First-principles data

With DFT-HSE06, we obtain for SrZn2F6 in P-31m (uniaxial [1-100] strain of -2%) a theoretical smallest direct gap of 7.336 eV. With HSE06+D3(BJ), we obtain for Ga6Se5S in P3m1 (+2.4% strain along [1-100], no Poisson relaxation) a theoretical smallest direct gap of 1.588 eV, an energy relative to the unstrained cell of 4.471 meV/atom and a uniaxial stress, positive in tension of 2.532 GPa. With DFT-HSE06, we obtain for Na2BaSiTe4 in I-42m (constrained to the Na2BaSiSe4 lattice) a theoretical smallest direct gap of 1.425 eV. Calculations on Ba4BiTe2I in I4/mmm with DFT (LDA) yield a theoretical smallest direct gap of 0.728 eV. With DFT-r2SCAN, we obtain for Ga2CS in P-4m2 a theoretical smallest direct gap of 2.011 eV. With PBEsol0, we obtain for Sc4Se3O4 in Amm2 (remark: doubtful: the k-mesh, or the interpolation on it, may be too coarse) a theoretical smallest direct gap of 2.180 eV. Calculations on Ba2In2O5 in C2/m with AM05 yield a theoretical smallest direct gap of 1.797 eV. Experimentally, Ba2In2O5 (Ima2) has an optical gap of 2.94 eV (at an unstated temperature, by diffuse reflectance spectroscopy, on a polycrystal). Calculations on InGa4N5 in R3m with HISS yield a theoretical smallest direct gap of 2.560 eV. Measurements on In0.20Ga0.80N (alloy, P63mc) find a band gap of 2.4 eV (film, 298 K, n-type, corrected for Fermi energy using interpolated electron mass, resonant Raman scattering). Calculations on MgBe2ZnS4 in P-42m (-1% biaxial strain in the (001) plane) with GW (G0W0 from HSE06) yield a theoretical smallest direct gap of 4.857 eV. With TPSSh, we obtain for RbCdAs in P4/nmm (on the lattice of KCdAs) a theoretical smallest direct gap of 1.168 eV. Calculations on SrPb3Se4 in Cmmm (on the lattice of SrPb3S4) with RS-DDH yield a theoretical smallest direct gap of 0.734 eV. Calculations on SrCaNCl in P-6m2 with DFT (LDA) yield a theoretical smallest direct gap of 2.119 eV. Calculations on InGa2AlO6 in R-3 with PBEsol+D3(BJ) yield a theoretical smallest direct gap of 2.859 eV. With HISS+SOC, we obtain for Ca2Si3O8 in C2/m (constrained to the Ca2Ge3O8 lattice) a theoretical smallest direct gap of 6.918 eV. With DD-RSH-CAM, we obtain for Hf2PtS5Se in P3m1 (uniaxial [1-100] strain of -1%) a theoretical smallest direct gap of 2.134 eV. With r2SCAN+D3(BJ), we obtain for HfSSe in P3m1 (-2.4% isotropic strain within the (0001) plane) a theoretical smallest direct gap of 1.189 eV. With DFT (LDA), we obtain for magnesium indium selenide in I-42m a theoretical smallest direct gap of 0.832 eV. Calculations on B3N2P in Imm2 (-1% isotropic strain within the (100) plane) with WC yield a theoretical smallest direct gap of 0.743 eV. With SOGGA11-X, we obtain for delafossite silver aluminum oxide in R-3m (uniaxial [1-100] strain of -1.5%) a theoretical smallest direct gap of 6.260 eV. Calculations on CsLaTe2 in R3m (+1.2% uniaxial strain along [11-20]) with DSH yield a theoretical smallest direct gap of 3.354 eV. Calculations on InGaAl2N4 in I-42m (-2.4% biaxial strain in the (001) plane) with PBEsol+D3(BJ) yield a theoretical smallest direct gap of 1.924 eV. Calculations on tin monocarbide in P3m1 ((0001) plane strained biaxially by +2.4%, remaining dimensions unchanged) with optB88-vdW (remark: doubtful: the pseudopotential, basis or grid may have caused an error) yield a theoretical smallest direct gap of 1.234 eV. With B1WC, we obtain for ScSn3C3N in Pm (constrained to the GaSn3C3N lattice) a theoretical smallest direct gap of 2.700 eV. Calculations on K2InGaH4 in Amm2 with TASK yield a theoretical smallest direct gap of 2.099 eV. With DFT-HSE06, we obtain for TlCdInCl6 in P312 (constrained to the TlHgInCl6 lattice) a theoretical smallest direct gap of 4.574 eV. With DFT-HSE06, we obtain for cubic aluminium antimonide (-2% isotropic strain within the (111) plane) a theoretical smallest direct gap of 2.277 eV. Measurements on unstrained AlSb (zincblende, F-43m) find a smallest direct gap of 2.2 eV (300 K). With mBEEF, we obtain for CaCu2S2 in P-3m1 a theoretical smallest direct gap of 1.794 eV. With DD-RSH-CAM, we obtain for CsRb3H4Se4 in P1 (-1% uniaxial strain along [100]) a theoretical smallest direct gap of 5.205 eV. With DFT-HSE06, we obtain for YSc3Al2N6 in P2/m a theoretical smallest direct gap of 1.391 eV. With DSH, we obtain for magnesium boronitride in P63/m (under an applied pressure of 6 GPa) a theoretical smallest direct gap of 4.489 eV. Calculations on ScAl3N4 in P3m1 ((0001) plane strained biaxially by +1%, remaining dimensions unchanged) with DFT-PBEsol yield a theoretical smallest direct gap of 3.019 eV. Calculations on Zn3CdSe4 in Amm2 with DFT-HSE06 yield a theoretical smallest direct gap of 2.074 eV. Experiment gives Zn3CdSe4 (alloy, F-43m) a band gap of 2.46 eV (film, 15 K, photoluminescence).